DFT results

| compound | symmetry | method | result | measured |
|---|---|---|---|---|
| Ca6N3I2Cl | P-3m1 | r2SCAN | field gradient Vzz (I) 25.5 ×10²¹ V/m²; field gradient's asymmetry (I) 0.00; quadrupole coupling size (I) 425 MHz; highest NQR line (I) 127 MHz; field gradient Vzz (Cl) 1.64 ×10²¹ V/m²; field gradient's asymmetry (Cl) 0.00 | - |
| NiRh2Zn | I-4m2 | r2SCAN | absorption of a small sphere in water (400 to 700 nm) 10 μm²/μm³; absorption of a small sphere in water (700 to 1350 nm) 2.8 μm²/μm³ | - |
| CoNb4Se8 | P63/mmc | r2SCAN | net magnetic moment 0.0 μB/atom | - |
| InTiTe2 | R3m | r2SCAN+rVV10 | plasma frequency 1.20 eV; rms Fermi velocity 3.56 ×10⁵ m/s; resistivity times mean free path 139 ×10⁻¹⁶ Ω m²; lowest plasma frequency 1.14 eV; highest plasma frequency 1.31 eV; resistivity times mean free path along best axis 126 ×10⁻¹⁶ Ω m² | - |
| Sr4Cu2Fe3O8Se2 | I4/mmm | r2SCAN | net magnetic moment 0.0 μB/atom | - |
| Sr3Rh | Cmcm | r2SCAN+rVV10 | unscreened plasma energy of free electrons 2.66 eV; least unscreened plasma energy over polarisations 2.27 eV; lowest plasmon 5.98 eV; plasmonic quality −ε1/ε2 at 633 nm 0.36; sunlight absorbed by an opaque piece 46 %; daylight through a 10 nm film 39 % | - |
| ScNi4Ag | F-43m | r2SCAN | Curie temperature 161 K; mean field temperature 219 K; Curie Weiss temperature 219 K; magnon bandwidth 534 meV | - |
| LaSeS | P21/c | r2SCAN | electron density of states mass 0.43 m_e; effective density of conduction states at 300 K 7.1e+18 per cm³; distance to the next conduction band 1.03 eV; hole mass 0.22 m_e; hole density of states mass 1.8 m_e; effective density of valence states at 300 K 5.9e+19 per cm³ | - |
| TiNbAlC | P63mc | r2SCAN | reflectance (450 nm) 47 %; reflectance (550 nm) 42 %; reflectance (633 nm) 46 %; reflectance (650 nm) 47 % | - |
| CsV3O(PO4)(P2O7)2 | Cm | r2SCAN+U | electrons per atom (filled shells, Cs 5p) 6.0; band centre from the valence band top (filled shells, Cs 5p) -6.90 eV; electrons per atom (filled shells, V 3d) 2.9; band centre from the valence band top (filled shells, V 3d) -3.88 eV; electrons per atom (filled shells, P 3p) 1.1; band centre from the valence band top (filled shells, P 3p) -6.50 eV | - |
| Ba3ZnGe2O8 | P-3m1 | r2SCAN | quadrupole coupling size (Ge) 34.0 MHz; highest NQR line (Ge) 5.66 MHz | - |
| Pd6SnB2 | C2/m | r2SCAN | field gradient Vzz (Sn) 17.4 ×10²¹ V/m²; field gradient's asymmetry (Sn) 0.52; field gradient Vzz (B) 0.48 ×10²¹ V/m²; field gradient's asymmetry (B) 0.13; quadrupole coupling size (B) 0.473 MHz; highest NQR line (B) 0.237 MHz | - |
| Y3ScRh8 | R3m | r2SCAN | reflectance (450 nm) 68 %; reflectance (550 nm) 62 %; reflectance (633 nm) 70 %; reflectance (650 nm) 70 % | - |
| HfNbO4 | P21/c | r2SCAN | bulk over shear modulus 2.69; longitudinal sound speed 6.82 km/s; transverse sound speed 3.40 km/s; mean sound speed 3.81 km/s; Debye temperature 491 K; minimum lattice thermal conductivity 1.4 W/(m K) | - |
| LaAlO3 | I4/mcm | r2SCAN shifted to the HSE06 gap | refractive index at long wavelengths 2.03; electronic permittivity 4.11; refractive index at 589 nm 2.06; birefringence at long wavelengths 0.016; birefringence at 589 nm 0.017; Abbe number 45 | LaAlO3 (R-3c): refractive index 2 (at 1240 nm, spectroscopic ellipsometry); LaAlO3 (phase not stated): electronic permittivity 4 |
| Rb2LuScS4 | P-3m1 | HSE06 | computed least direct gap 3.74 eV; computed band gap with spin-orbit coupling 2.92 eV | - |
| VMoNi | P4/nmm | r2SCAN | bulk modulus 237 GPa | - |
| LaMnSb2 | P4/nmm | r2SCAN+rVV10 | formation energy -0.9 eV/atom | - |
| VCo3 | Pm-3m | r2SCAN | absorption of a small sphere in water (400 to 700 nm) 7.0 μm²/μm³; absorption of a small sphere in water (700 to 1350 nm) 2.5 μm²/μm³ | - |
| CsRuIrAs2 | I-4m2 | r2SCAN | nearest neighbours (Ir–As) 2.43 Å; nearest neighbours (Ru–As) 2.43 Å; nearest neighbours (Cs–As) 3.72 Å | - |
| CaFeInO4 | Cmcm | r2SCAN+U | field gradient Vzz (Ca) 0.94 ×10²¹ V/m²; field gradient's asymmetry (Ca) 0.26; quadrupole coupling size (Ca) 0.931 MHz; highest NQR line (Ca) 0.198 MHz; field gradient Vzz (Fe) 4.75 ×10²¹ V/m²; field gradient's asymmetry (Fe) 0.48 | - |
| UNiAl | P-62m | r2SCAN | states at Fermi level with spin-orbit coupling 0.71 per eV per atom | - |
| Rb3Tl3GeO8 | R-3m | r2SCAN | hole mass (in the ab plane) 1.6 m_e; hole mass (along c) 5.0 m_e | - |
| LiPaSn2S5 | Cmc21 | r2SCAN+rVV10 | energy above hull 54 meV/atom; cohesive energy 4.56 eV/atom; density 4.81 g/cm³; formation energy with spin-orbit coupling -1.141 eV/atom | - |
| Sc2Co2Si | C2/c | HSE06 | sizes of the largest moments within atomic spheres (Co) 1.36 μB; sizes of the largest moments within atomic spheres (Sc) 0.17 μB | - |
| Cs3F5 | Fdd2 | r2SCAN | electron mass (along b) 36 m_e; electron mass (along a) 46 m_e; electron mass (along c) 49 m_e | - |
| RbU3O9 | Cmmm | r2SCAN+U shifted to the HSE06 gap | refractive index at 589 nm (along a) 2.11; refractive index at 589 nm (along b) 2.12; refractive index at 589 nm (along c) 2.17 | - |
| C10H8CaF4O6 | C2/c | r2SCAN+rVV10 shifted to the HSE06 gap | onset of direct absorption at 1 per μm 4.49 eV; computed onset above band gap 0.00 eV; onset of direct absorption at 10 per μm 4.57 eV; direct absorption at 589 nm 0.00 per μm; efficiency of an ideal solar cell 0.5 μm thick by direct absorption 0.0 % | - |
| Ga2SiO4F2 | Pnma | HSE06 | computed band gap 6.1 eV | - |
| Co2NiGa3 | P-3m1 | r2SCAN | states at the Fermi level 0.26 per eV per atom | - |
| C18H26N6O10 | P-1 | r2SCAN+rVV10 | distance to the next valence band 0.00 eV | - |
| NaScMo2O8 | P-3m1 | r2SCAN | quadrupole coupling size (Sc) 8.76 MHz; highest NQR line (Sc) 1.88 MHz; field gradient Vzz (Mo) 3.23 ×10²¹ V/m²; field gradient's asymmetry (Mo) 0.00; quadrupole coupling size (Mo) 1.72 MHz; highest NQR line (Mo) 0.516 MHz | - |